{"compound": "orthorhombic zinc silicon nitride", "system": "r2SCAN-optimized structure", "method": "HSE06 with spin-orbit coupling", "calculated least direct gap [eV]": 5.17}
{"compound": "Li2Pd3B", "space_group": "P4332", "expt.": "volume 12.83 Å³/atom (diffraction)", "method": "HSEsol", "volume [Å³/atom]": 12.6}
{"compound": "inverse spinel CuFe2O4", "space_group": "Imma", "method": "r2SCAN+U", "spin moment of Cu [μB]": 0.70, "spin moment of Fe [μB]": 3.94}
{"compound": "monoclinic zinc diarsenide", "expt.": "formation enthalpy -10 kcal/mol (298 K)", "method": "DFT-HSE06", "energy of formation [eV/atom]": -0.23}
{"compound": "spinel Yb2CdS4", "method": "DFT (LDA)", "spin moment of Yb [μB]": 0.33}
{"compound": "sodium telluride", "space_group": "Fm-3m, #225", "expt.": "formation enthalpy -351.3 kJ/mol (298 K)", "method": "LAK", "energy of formation [eV/atom]": -1.07}
{"compound": "beta-barium orthotitanate", "expt.": "volume 17.61 Å³/atom (diffraction)", "method": "HSEsol", "volume [Å³/atom]": 17.2}
{"compound": "YAB (YAl3(BO3)4)", "space_group": "R32", "expt.": "Debye temperature 820 K (calorimetric, approximate, from specific heat at 1.5-25 K)", "method": "DFT-r2SCAN", "longitudinal speed of sound [km/s]": 9.35, "transverse speed of sound [km/s]": 4.95, "Debye temperature [K]": 782}